Computed values

As measured, unstrained CdS (F-43m) has a volume of 24.81 Å³/atom (diffraction). zinc-blende CdS (space group F-43m) (+1.5% biaxial strain in the (110) plane) was studied in PET-OMat-S (machine-learned potential), where its atomic volume equals 27 A^3/atom.
InGaScAlO6 (space group Cm, no. 8) ((001) biaxial strain, ε = +0.75%) was studied in DFT (PBE), where its atomic volume equals 12 A^3/atom.
MgV4O8 (space group F-43m) was studied in DFT (PBE), where its atomic volume equals 11 A^3/atom.
CoCuAl (space group I4mm) was studied in DFT (PBEsol), where its ΔE_f equals -0.2 eV/atom.
In experiments on ZnGeN2 (Pna21), the volume is 11.40 Å³/atom (diffraction). ZnGeN2 (space group P21/c, no. 14) was studied in PET-OMat-S (machine-learned potential), where its atomic volume equals 12 A^3/atom.
ferruccite (NaBF4) (space group Cmcm, no. 63) ((100) biaxial strain, ε = +1%) was studied in DFT (PBEsol), where its longest F bond length in the first coordination shell equals 1.406 Å and its lattice strain perpendicular to the (100) planes equals -0.344 %.
BaCaTi2O6 (space group Imm2) (-3% uniaxial strain along [100]) was studied in rigid-ion Morse (force field) (remark: doubtful), where its strain energy per atom equals 9.195 meV/atom and its σ_uniaxial (tensile > 0) equals -8.248 GPa.
Within DFT (PBE), Fe3CoPt3Ni5 intermetallic (space group Pmm2, no. 25) ((001) biaxial strain, ε = +1%) is found to have a net spin moment of 1.2 μB per atom.
BAl3N4 (space group Cm, no. 8) was studied in PBE0, where its calculated E_gap equals 5.6 eV.
ilmenite LiNbO3 ((0001) biaxial strain, ε = -2.25%) was studied in DFT (PBEsol), where its lattice strain perpendicular to the (0001) planes equals 0.877 %.
Within DFT (PBEsol), CdZn5S3Se3 (space group Cm, no. 8) is found to have a m_e* of 0.12 m_e.
Within DFT (PBEsol), a two-dimensional structure of SnPtS2Se2 (uniaxial strain ε_yy = +0.5%, y in-plane and ⊥ shortest lattice vector) is found to have a m_e* of 0.46 m_e.